Simulation summary

MgCaPI (No. 160), lattice fixed to that of CaMgPBr | GLLB-SC | theoretical electronic band gap: 3.36 eV
Cd3Cu3VTi (No. 99) | MS2 | theoretical electronic band gap: 0.00 eV
ordered Al0.75In0.25N (No. 47) | DFT-PBEsol | theoretical electronic band gap: 2.55 eV
VSSe, sheet, +0.5% biaxial strain in its plane | PW91 (remark: doubtful: the gap is so narrow that the bands may be crossed or inverted) | theoretical electronic band gap: 0.06 eV
2H-tungsten diselenide (No. 194), +1% equibiaxial strain in (0001), other strain components zero | GFN1-xTB (tight binding) | theoretical electronic band gap: 1.38 eV; vs experiment: unstrained WSe2 (P63/mmc): band gap 1.25 eV (an indirect gap, at an unstated temperature)
manganese telluride, two-dimensional crystal, lattice fixed to that of CuTe | LDA (VWN) | theoretical electronic band gap: 0.00 eV
Al2Au2Th (No. 129) | optB86b-vdW | theoretical electronic band gap: 0.00 eV
InGaO3 (R-3) | MS2 | theoretical electronic band gap: 1.62 eV; vs experiment: InGaO3 (β-Ga2O3 type, C2/m): band gap 3.3 eV (approximate)